Task: estimate the GGA-PBEsol result for CaMnNi2P2 (P-3m1).
Answer: maximum local magnetic moment 3.03 μ_B, μ_0M 0.47 T, magnitude of the spin polarization at the Fermi level 10 % and energy by which FM order is favored over the best competing order 7 meV per magnetic atom

Q: What does r²SCAN give for Mn3NiSi4 (R3)?
A: The maximum local magnetic moment is 1.85 μ_B, the μ_0M is 0.66 T, the magnitude of the spin polarization at the Fermi level is 73 % and the energy by which FM order is favored over the best competing order is 11 meV per magnetic atom.

Task: estimate the GGA-PBE result for ZrV4N5 (R-3m).
Answer: maximum local magnetic moment 0.63 μ_B, μ_0M 0.00 T, magnitude of the spin polarization at the Fermi level 0.0 % and energy by which FM order is favored over the best competing order -7 meV per magnetic atom

Q: What does r²SCAN give for Rh2VSb (I4/mmm)?
A: The maximum local magnetic moment is 1.93 μ_B, the μ_0M is 0.00 T, the magnitude of the spin polarization at the Fermi level is 0.0 % and the energy by which FM order is favored over the best competing order is -62 meV per magnetic atom.

Q: What does r²SCAN give for LiRhPdAs (P4/nmm) (remark: the magnetic order is undecided)?
A: The maximum local magnetic moment is 0.25 μ_B, the μ_0M is 0.00 T, the magnitude of the spin polarization at the Fermi level is 0.0 % and the energy by which FM order is favored over the best competing order is -2 meV per magnetic atom.

Task: estimate the r2SCAN+U+rVV10 result for CsFe2OCl5 (P4/mmm).
Answer: maximum local magnetic moment 3.54 μ_B, μ_0M 0.00 T and energy by which FM order is favored over the best competing order -332 meV per magnetic atom

Q: What does r2SCAN+U give for NaYNiRuO6 (P21)?
A: The maximum local magnetic moment is 1.60 μ_B and the μ_0M is 0.00 T.

Task: estimate the r²SCAN result for LuCrB4 (Pbam).
Answer: maximum local magnetic moment 1.52 μ_B, μ_0M 0.00 T, magnitude of the spin polarization at the Fermi level 0.0 % and energy by which FM order is favored over the best competing order -194 meV per magnetic atom

Task: estimate the r2SCAN+rVV10 result for Ta5Ni2OsSe2 (P4mm) (remark: the magnetic order is undecided).
Answer: maximum local magnetic moment 0.27 μ_B, μ_0M 0.08 T, magnitude of the spin polarization at the Fermi level 24 % and energy by which FM order is favored over the best competing order 1 meV per magnetic atom

Q: What does GGA-PBE give for Y2In (P63/mmc)?
A: The maximum local magnetic moment is 0.16 μ_B, the μ_0M is 0.06 T, the magnitude of the spin polarization at the Fermi level is 38 % and the energy by which FM order is favored over the best competing order is 2.1 meV per magnetic atom.

Task: estimate the r²SCAN result for KMn2(CN2)N (P4/mmm).
Answer: maximum local magnetic moment 3.76 μ_B, μ_0M 0.00 T and energy by which FM order is favored over the best competing order -283 meV per magnetic atom

Task: estimate the r²SCAN result for Fe5O8 (C2/m).
Answer: maximum local magnetic moment 3.71 μ_B, μ_0M 0.34 T and energy by which FM order is favored over the best competing order -394 meV per magnetic atom

When FeF3 (R-3c) is measured, the ordered moment is 4.45 μB (rhombohedral, for Fe, neutron diffraction) and the saturation magnetisation is 0.004 T (300 K).
Task: estimate the GGA-PBE result for rhombohedral FeF3 (R-3c).
Answer: maximum local magnetic moment 3.82 μ_B, μ_0M 0.00 T and energy by which FM order is favored over the best competing order -285 meV per magnetic atom

Q: What does GGA-PBE give for ScCo2Sb (Fm-3m)?
A: The maximum local magnetic moment is 1.11 μ_B, the μ_0M is 0.39 T, the magnitude of the spin polarization at the Fermi level is 100 % and the energy by which FM order is favored over the best competing order is 81 meV per magnetic atom.

Task: estimate the r²SCAN result for MnFeGe (Pnma).
Answer: maximum local magnetic moment 3.37 μ_B, μ_0M 1.58 T, magnitude of the spin polarization at the Fermi level 8 % and energy by which FM order is favored over the best competing order 100 meV per magnetic atom

Q: What does r2SCAN+U give for Pr4Mn3GeO12 (P-1) (remark: 4f moments left out)?
A: The maximum local magnetic moment is 4.07 μ_B, the μ_0M is 0.62 T and the energy by which FM order is favored over the best competing order is 22 meV per magnetic atom.

Task: estimate the r2SCAN+U result for GdCrF6 (Fm-3m).
Answer: maximum local magnetic moment 6.84 μ_B, μ_0M 0.33 T and energy by which FM order is favored over the best competing order -3 meV per magnetic atom

Q: What does r²SCAN give for Tl2MnGeTe4 (I-42m)?
A: The maximum local magnetic moment is 4.39 μ_B, the μ_0M is 0.00 T and the energy by which FM order is favored over the best competing order is -17 meV per magnetic atom.

Task: estimate the r²SCAN result for Mn2Co3Ni9P7 (P-6) (remark: the magnetic order is undecided).
Answer: maximum local magnetic moment 3.91 μ_B, μ_0M 0.25 T and magnitude of the spin polarization at the Fermi level 15 %

Q: What does GGA-PBE give for MnFe2B (Pnma)?
A: The maximum local magnetic moment is 1.77 μ_B, the μ_0M is 1.19 T, the magnitude of the spin polarization at the Fermi level is 62 % and the energy by which FM order is favored over the best competing order is 0.0 meV per magnetic atom.

Q: What does r²SCAN give for V5Pt3N (P63/mcm)?
A: The maximum local magnetic moment is 1.03 μ_B, the μ_0M is 0.00 T, the magnitude of the spin polarization at the Fermi level is 0.0 % and the energy by which FM order is favored over the best competing order is -58 meV per magnetic atom.

In the lab, Sr3Fe2O5Cl2 (I4/mmm) shows an ordered moment of 4.4 μB (for Fe, at a low temperature, by neutron diffraction, on a powder).
Task: estimate the r²SCAN result for Sr3Fe2O5Cl2 (I4/mmm).
Answer: maximum local magnetic moment 3.59 μ_B, μ_0M 0.00 T and energy by which FM order is favored over the best competing order -379 meV per magnetic atom

Q: What does r2SCAN+rVV10 give for RbV2HSe2 (P4/mmm)?
A: The maximum local magnetic moment is 1.71 μ_B, the μ_0M is 0.00 T and the energy by which FM order is favored over the best competing order is -384 meV per magnetic atom.

Q: What does r2SCAN+U give for SrNiF5 (P42/mmc)?
A: The maximum local magnetic moment is 0.90 μ_B, the μ_0M is 0.00 T and the energy by which FM order is favored over the best competing order is -92.9 meV per magnetic atom.